Simulation summary

Task: estimate the GW (G₀W₀@PBE) result for ScTaO4 (P21/c).
Answer: calculated E_g (direct) 3.990 eV

Q: What does HSE06 hybrid DFT give for CdBe4Se5 (I-4m2)?
A: The calculated E_g (direct) is 3.248 eV.

Task: estimate the DFT (PBE) result for alpha-MnTe (no spin).
Answer: DOS within ~0.4 eV of E_F 1.258 states/eV per atom

Task: estimate the SevenNet-l3i5 (machine-learned potential) result for Ag2Nb2O3Se3 (R3).
Answer: formation energy per atom -1.1 eV/atom

Q: What does PET-MAD-S 1.6 (machine-learned potential) give for ordered Sc0.5Al0.5N (P-4m2)?
A: The elastic stiffness constant C44 is 87.29 GPa, the polycrystalline Poisson's ratio ν (Hill average) is 0.320, the polycrystalline longitudinal sound velocity is 8.771 km/s, the transverse sound velocity v_t of the polycrystalline aggregate is 4.514 km/s and the Debye temperature derived from elastic moduli is 650.9 K.

Task: estimate the r2SCAN meta-GGA result for Be2Ta (Fd-3m) (at 9 GPa).
Answer: DOS within ~0.2 eV of E_F 0.533 states/eV per atom, G_VRH 140.8 GPa, aggregate Young's modulus Y (VRH) 343.3 GPa, elastic stiffness constant C11 376.7 GPa, elastic stiffness constant C12 117.2 GPa and elastic stiffness constant C44 148.7 GPa

Task: estimate the vdW-DF2 result for Hf2NS (Pmm2).
Answer: formation energy per atom -1.4 eV/atom

Q: What does r2SCAN meta-GGA give for TaNbCN (R3m)?
A: The DOS within ~0.2 eV of E_F is 0.268 states/eV per atom and the average Fermi velocity is 8.258 10⁵ m/s.

Task: estimate the DFT (PBEsol) result for Co (Fm-3m).
Answer: average volume per atom 10 A^3/atom
When Co (Fm-3m) is measured, the volume is 11.13 Å³/atom (291 K, diffraction).

Task: estimate the DFT (PBEsol) result for Cs3AgO (P63/mmc) (-3% biaxial strain in the (10-10) plane).
Answer: total energy per atom referenced to zero strain 5.549 meV/atom and average in-plane stress (tensile positive) -0.755 GPa

Task: estimate the DFT-LDA result for Ga3Al3N4Sb2 (P3m1) (at 8 GPa).
Answer: average volume per atom 14 A^3/atom

Q: What does DFT (PBE) give for y-Y2Si2O7?
A: The hole conductivity effective mass (directional harmonic mean) is 4.258 m_0.